* rhombohedral Cu6Zn8Al (space group R-3): DFT-r2SCAN ρλ along the worst axis 9.93 ×10⁻¹⁶ Ω m²
* monoclinic Hf2Se3 (space group P21/m): DFT-r2SCAN average Hf Bader charge 1.77 e, average Se Bader charge -1.18 e
* rhombohedral LiPdF6 (space group R-3): DFT-r2SCAN volume per atom 11.6 A^3/atom
* Eu2IBr3 (space group P63mc): DFT-HSE06 calculated smallest direct gap 3.25 eV, calculated E_gap with SO coupling 2.89 eV
* tetragonal La2YMgO (space group P4/mmm): r2SCAN+rVV10 formation enthalpy -1.32 eV/atom
* orthorhombic ScSe2S (space group Cmcm): r2SCAN+rVV10 interband part of Im ε(ω) at a photon energy of 3 eV 6.3, interband part of Im ε(ω) at a photon energy of 5 eV 9.2
* monoclinic Cs2Pr2NpSe6 (space group C2/m): r2SCAN+rVV10 electron effective mass along a 3.4 m0, effective electron mass in the b direction 4.3 m0
* monoclinic RbLiCoI4 (space group P21/m): r2SCAN+U+rVV10 first-neighbor distance r(Co–I) 2.59 Å, first-neighbor distance r(Li–I) 2.76 Å, first-neighbor distance r(Rb–I) 3.67 Å
* orthorhombic BaNiNpSe3 (space group Cmcm): r2SCAN+rVV10 DOS at the Fermi level (SOC included) 0.44 per eV per atom
* monoclinic C16H16S8 (space group P21/c): r2SCAN+rVV10 formation enthalpy 0.20 eV/atom
* tetragonal EuIrGe3 (space group I4mm): DFT-r2SCAN 5d orbital population per Eu atom (occupied states) 1.8, centroid of the occupied Eu 5d PDOS (EF = 0) -3.67 eV, 4f orbital population per Eu atom (occupied states) 6.8, centroid of the occupied Eu 4f PDOS (EF = 0) -0.41 eV, 5d orbital population per Ir atom (occupied states) 8.1, centroid of the occupied Ir 5d PDOS (EF = 0) -3.24 eV
* Gd2SiO4Te (space group Pbcm): DFT-r2SCAN volume per atom 15.2 A^3/atom [lab value: volume = 15.05 Å³/atom (153 K, diffraction)]
* MnPd4In3 (space group P4/mmm): DFT-r2SCAN formation enthalpy -0.56 eV/atom
* orthorhombic MnCo2 (space group Cmcm): DFT-r2SCAN EFG tensor eigenvalue Vzz for Mn 0.60 ×10²¹ V/m², (Vxx − Vyy)/Vzz at the Mn site 0.10, modulus of the manganese nuclear quadrupole coupling e²Qq/h 4.76 MHz, highest zero-field quadrupole resonance frequency of the Mn nuclei 1.43 MHz
* monoclinic La2YRhO6 (space group P21/c): r2SCAN shifted to the HSE06 gap direct absorption onset at α = 1 μm⁻¹ 3.88 eV, calculated onset–gap separation (E_onset − E_gap) 0.25 eV, direct absorption onset at α = 10 μm⁻¹ 4.35 eV, coefficient of direct absorption for 589 nm light 0.00 per μm, maximum theoretical PV efficiency for a 0.5-micrometer-thick absorber (direct absorption only) 0.2 %
* BiMg2HfO6 (space group R3): DFT-r2SCAN ratio of bulk to shear moduli (K/G) 1.80, longitudinal acoustic velocity 5.74 km s⁻¹, shear-wave speed cs 3.25 km s⁻¹, average sound velocity 3.61 km s⁻¹, Debye temperature (ΘD) 470 K, κ_min 1.3 W/(m K)